Computed values

crystal & symmetry & system & lab value & theory & calculated band gap [eV] \\
\hline
CaHfRb$_{2}$Se$_{4}$ & No. 12 & uniaxial strain ε = +2.4% along [100] & - & HSE06@PBE & 1.88 \\
Hg$_{3}$S$_{2}$Se & No. 5 & +2% isotropic strain within the (001) plane & - & PBE+D3(BJ) & 1.08 \\
AsGaIn$_{2}$N$_{2}$ & No. 156 & uniaxial strain ε = -1% along [0001] & - & DFT-PBE & 0.00 \\
NaLiNb2O6 & R3 & +1.5% shear strain between [0001] and [1-100] & - & HSE06@PBE & 5.08 \\
ilmenite-type lithium metaniobate & - & +2.4% isotropic strain within the (0001) plane & unstrained LiNbO3 (phase not stated): band gap 4.19 eV (6 K, indirect, optical absorption) & HSE06@PBE & 5.84 \\
α-Si3N4 & P31c & - & optical gap 5.6 eV (powder, diffuse reflectance edge) & PBE+D3 & 4.58 \\
InN$_{3}$Y$_{2}$ & No. 164 & under an applied pressure of 5 GPa & - & GW (G0W0@LDA) & 2.17 \\
Al$_{3}$Ga$_{3}$In$_{2}$N$_{8}$ & No. 6 & (001) in-plane biaxial strain of -3%, no out-of-plane cell relaxation & - & PBEsol+D3(BJ) & 1.15 \\
sodium hexafluorophosphate & No. 225 & - & - & DFT-PBEsol & 7.31 \\
Ge$_{3}$O$_{8}$Zr & No. 12 & under an applied pressure of 6 GPa & - & GLLB-SC & 4.61 \\
Br$_{12}$HfPtRb$_{4}$ & No. 164 & - & - & LAK & 1.86 \\
wurtzite BeO & P63mc & +2.25% shear strain between [0001] and [11-20] & unstrained BeO (wurtzite, P63mc): band gap 10.6 eV & GW (G0W0@PBE) & 10.30 \\